Calculated properties

crystal & space group & theory & result & observed \\
\hline
Tl2NiBr5 & I4mm, No. 107 & r²SCAN+U+rVV10 shifted to the HSE06 gap & long-wavelength limit of the optical refractive index n∞ 3.58; ion-clamped dielectric constant 12.8; optical constant n at 589 nm 1.77; Δn (long-wavelength limit) 1.587; optical anisotropy Δn (589 nm) 0.377; threshold energy for direct absorption of 1 per micrometer 0.49 eV & - \\
CsBr2 & I4/mmm & r²SCAN+rVV10 shifted to the HSE06 gap & long-wavelength limit of the optical refractive index n∞ 2.11; ion-clamped dielectric constant 4.45; optical constant n at 589 nm 2.56; Δn (long-wavelength limit) 1.199; optical anisotropy Δn (589 nm) 2.104; threshold energy for direct absorption of 1 per micrometer 2.62 eV & - \\
Na2SrCeTe4 & P2/m, No. 10 & r²SCAN+rVV10 shifted to the HSE06 gap & long-wavelength limit of the optical refractive index n∞ 2.68; ion-clamped dielectric constant 7.19; optical constant n at 589 nm 3.07; Δn (long-wavelength limit) 0.233; optical anisotropy Δn (589 nm) 0.407; threshold energy for direct absorption of 1 per micrometer 1.52 eV & - \\
Rb2ScSi4O10F & I4/m, No. 87 & r²SCAN shifted to the HSE06 gap & long-wavelength limit of the optical refractive index n∞ 1.56; ion-clamped dielectric constant 2.44; optical constant n at 589 nm 1.57; Δn (long-wavelength limit) 0.022; optical anisotropy Δn (589 nm) 0.025; Abbe value 70 & - \\
Pb2PtO6 & Pnnm, No. 58 & r²SCAN shifted to the HSE06 gap & long-wavelength limit of the optical refractive index n∞ 2.71; ion-clamped dielectric constant 7.35; optical constant n at 589 nm 3.00; Δn (long-wavelength limit) 0.384; optical anisotropy Δn (589 nm) 0.686; threshold energy for direct absorption of 1 per micrometer 1.17 eV & - \\
CeThTiN4 & Cmcm, No. 63 & r²SCAN shifted to the HSE06 gap & long-wavelength limit of the optical refractive index n∞ 3.54; ion-clamped dielectric constant 12.5; optical constant n at 589 nm 3.80; Δn (long-wavelength limit) 0.034; optical anisotropy Δn (589 nm) 0.849; threshold energy for direct absorption of 1 per micrometer 1.16 eV & - \\
K2YNb5O15 & Cmmm, No. 65 & r²SCAN shifted to the HSE06 gap & long-wavelength limit of the optical refractive index n∞ 2.21; ion-clamped dielectric constant 4.88; optical constant n at 589 nm 2.30; Δn (long-wavelength limit) 0.126; optical anisotropy Δn (589 nm) 0.147; Abbe value 18 & - \\
K2Pt & Fm-3m, No. 225 & r²SCAN shifted to the HSE06 gap with spin–orbit coupling & long-wavelength limit of the optical refractive index n∞ 2.34; ion-clamped dielectric constant 5.50; optical constant n at 589 nm 3.01; threshold energy for direct absorption of 1 per micrometer 1.89 eV; computed excess of the optical onset over the energy gap 0.08 eV; threshold energy for direct absorption of 10 per micrometer 2.17 eV & - \\
GeO2 & Ima2 & r²SCAN shifted to the HSE06 gap & long-wavelength limit of the optical refractive index n∞ 1.51; ion-clamped dielectric constant 2.28; optical constant n at 589 nm 1.52; Δn (long-wavelength limit) 0.015; optical anisotropy Δn (589 nm) 0.016; Abbe value 50 & GeO2 (P42/mnm): electronic permittivity = 4.4 (along c); GeO2 (amorphous): refractive index = 1.6176 (at 486 nm); GeO2 (hexagonal, P3121): size of the birefringence = 0.04 \\
Li4Sm3TbTe8 & R-3m, No. 166 & r²SCAN+rVV10 shifted to the HSE06 gap & long-wavelength limit of the optical refractive index n∞ 2.80; ion-clamped dielectric constant 7.87; optical constant n at 589 nm 3.27; Δn (long-wavelength limit) 0.130; optical anisotropy Δn (589 nm) 0.266; threshold energy for direct absorption of 1 per micrometer 2.64 eV & - \\
EuMoO4Cl & P-1, No. 2 & r²SCAN shifted to the HSE06 gap & long-wavelength limit of the optical refractive index n∞ 2.02; ion-clamped dielectric constant 4.08; optical constant n at 589 nm 2.76; Δn (long-wavelength limit) 0.252; optical anisotropy Δn (589 nm) 1.507; threshold energy for direct absorption of 1 per micrometer 2.11 eV & - \\
TlWBr3Cl3 & Cm & r²SCAN+U+rVV10 shifted to the HSE06 gap & long-wavelength limit of the optical refractive index n∞ 2.31; ion-clamped dielectric constant 5.32; optical constant n at 589 nm 2.62; Δn (long-wavelength limit) 0.168; optical anisotropy Δn (589 nm) 0.916; threshold energy for direct absorption of 1 per micrometer 1.49 eV & - \\
Li2Pu2Br7 & P-1, No. 2 & r²SCAN+rVV10 shifted to the HSE06 gap & long-wavelength limit of the optical refractive index n∞ 2.06; ion-clamped dielectric constant 4.24; optical constant n at 589 nm 1.70; Δn (long-wavelength limit) 0.945; optical anisotropy Δn (589 nm) 0.159; threshold energy for direct absorption of 1 per micrometer 0.70 eV & - \\
AlAmTeO6 & P-31c, No. 163 & r²SCAN shifted to the HSE06 gap & long-wavelength limit of the optical refractive index n∞ 1.85; ion-clamped dielectric constant 3.41; optical constant n at 589 nm 1.88; Δn (long-wavelength limit) 0.006; optical anisotropy Δn (589 nm) 0.015; Abbe value 31 & - \\
C14H8Cl2N2O & P-1 & r²SCAN+rVV10 shifted to the HSE06 gap & long-wavelength limit of the optical refractive index n∞ 1.89; ion-clamped dielectric constant 3.57; optical constant n at 589 nm 1.96; Δn (long-wavelength limit) 0.577; optical anisotropy Δn (589 nm) 0.667; Abbe value 17 & - \\
CsV4Se8O24Cl & I4, No. 79 & r²SCAN+U shifted to the HSE06 gap & long-wavelength limit of the optical refractive index n∞ 1.92; ion-clamped dielectric constant 3.69; optical constant n at 589 nm 1.97; Δn (long-wavelength limit) 0.180; optical anisotropy Δn (589 nm) 0.194; Abbe value 26 & - \\
Sr2NiTeO6 & I4/m, No. 87 & r²SCAN+U shifted to the HSE06 gap & long-wavelength limit of the optical refractive index n∞ 1.95; ion-clamped dielectric constant 3.80; optical constant n at 589 nm 1.99; Δn (long-wavelength limit) 0.014; optical anisotropy Δn (589 nm) 0.015; Abbe value 33 & - \\
GeAsSe & Pnna, No. 52 & r²SCAN+rVV10 shifted to the HSE06 gap & long-wavelength limit of the optical refractive index n∞ 2.98; ion-clamped dielectric constant 8.89; optical constant n at 589 nm 3.39; Δn (long-wavelength limit) 0.111; optical anisotropy Δn (589 nm) 0.114; threshold energy for direct absorption of 1 per micrometer 2.43 eV & - \\
K2NiZr2F12·6H2O & P21/c, No. 14 & r²SCAN+U shifted to the HSE06 gap & long-wavelength limit of the optical refractive index n∞ 1.47; ion-clamped dielectric constant 2.16; optical constant n at 589 nm 1.48; Δn (long-wavelength limit) 0.019; optical anisotropy Δn (589 nm) 0.020; Abbe value 79 & - \\
C28H34CuN4O6 & P-1, No. 2 & r²SCAN+rVV10 shifted to the HSE06 gap & long-wavelength limit of the optical refractive index n∞ 1.66; ion-clamped dielectric constant 2.77; optical constant n at 589 nm 1.69; Δn (long-wavelength limit) 0.179; optical anisotropy Δn (589 nm) 0.197; Abbe value 35 & - \\
C5H6BiCl4N & Cc, No. 9 & r²SCAN shifted to the HSE06 gap with spin–orbit coupling & long-wavelength limit of the optical refractive index n∞ 1.90; ion-clamped dielectric constant 3.61; optical constant n at 589 nm 1.97; Δn (long-wavelength limit) 0.128; optical anisotropy Δn (589 nm) 0.139; Abbe value 17 & - \\
Sr6Se5S & C2/m, No. 12 & r²SCAN+rVV10 shifted to the HSE06 gap & long-wavelength limit of the optical refractive index n∞ 2.16; ion-clamped dielectric constant 4.65; optical constant n at 589 nm 2.26; Δn (long-wavelength limit) 0.000; optical anisotropy Δn (589 nm) 0.000; Abbe value 15 & - \\
Lu2SiAt2 & R-3m & r²SCAN+rVV10 shifted to the HSE06 gap & long-wavelength limit of the optical refractive index n∞ 3.41; ion-clamped dielectric constant 11.7; optical constant n at 589 nm 2.98; Δn (long-wavelength limit) 0.746; optical anisotropy Δn (589 nm) 0.388; threshold energy for direct absorption of 1 per micrometer 1.05 eV & - \\
Ba2MgTe3O12 & R-3m, No. 166 & r²SCAN shifted to the HSE06 gap & long-wavelength limit of the optical refractive index n∞ 1.85; ion-clamped dielectric constant 3.42; optical constant n at 589 nm 1.88; Δn (long-wavelength limit) 0.058; optical anisotropy Δn (589 nm) 0.062; Abbe value 35 & - \\
YZr3F15 & C2/c, No. 15 & r²SCAN shifted to the HSE06 gap & long-wavelength limit of the optical refractive index n∞ 1.55; ion-clamped dielectric constant 2.40; optical constant n at 589 nm 1.56; Δn (long-wavelength limit) 0.020; optical anisotropy Δn (589 nm) 0.020; Abbe value 77 & - \\
KAc2PaSe6 & R3 & r²SCAN+rVV10 shifted to the HSE06 gap & long-wavelength limit of the optical refractive index n∞ 2.31; ion-clamped dielectric constant 5.32; optical constant n at 589 nm 2.46; Δn (long-wavelength limit) 0.020; optical anisotropy Δn (589 nm) 0.018; Abbe value 9.9 & - \\
MnAl2Te4 & Fd-3m, No. 227 & r²SCAN+rVV10 shifted to the HSE06 gap & long-wavelength limit of the optical refractive index n∞ 3.03; ion-clamped dielectric constant 9.16; optical constant n at 589 nm 3.48; threshold energy for direct absorption of 1 per micrometer 1.74 eV; computed excess of the optical onset over the energy gap 0.86 eV; threshold energy for direct absorption of 10 per micrometer 2.62 eV & - \\
CdFe2F6 & P42/mnm, No. 136 & r²SCAN+U shifted to the HSE06 gap & long-wavelength limit of the optical refractive index n∞ 1.55; ion-clamped dielectric constant 2.40; optical constant n at 589 nm 1.56; Δn (long-wavelength limit) 0.014; optical anisotropy Δn (589 nm) 0.015; threshold energy for direct absorption of 1 per micrometer 5.23 eV & - \\
CsAlP2Se2S5 & C2 & r²SCAN+rVV10 shifted to the HSE06 gap & long-wavelength limit of the optical refractive index n∞ 2.24; ion-clamped dielectric constant 5.00; optical constant n at 589 nm 2.34; Δn (long-wavelength limit) 0.155; optical anisotropy Δn (589 nm) 0.199; Abbe value 15 & - \\
K3CeY2S6 & C2/m & r²SCAN+rVV10 shifted to the HSE06 gap & long-wavelength limit of the optical refractive index n∞ 2.00; ion-clamped dielectric constant 3.99; optical constant n at 589 nm 2.05; Δn (long-wavelength limit) 0.085; optical anisotropy Δn (589 nm) 0.098; Abbe value 26 & - \\
PbAcO2F & P21/m, No. 11 & r²SCAN shifted to the HSE06 gap & long-wavelength limit of the optical refractive index n∞ 1.93; ion-clamped dielectric constant 3.72; optical constant n at 589 nm 1.99; Δn (long-wavelength limit) 0.070; optical anisotropy Δn (589 nm) 0.074; Abbe value 22 & - \\
K3AgH4 & Imm2 & r²SCAN shifted to the HSE06 gap & long-wavelength limit of the optical refractive index n∞ 1.86; ion-clamped dielectric constant 3.45; optical constant n at 589 nm 1.97; Δn (long-wavelength limit) 0.051; optical anisotropy Δn (589 nm) 0.086; Abbe value 9.5 & - \\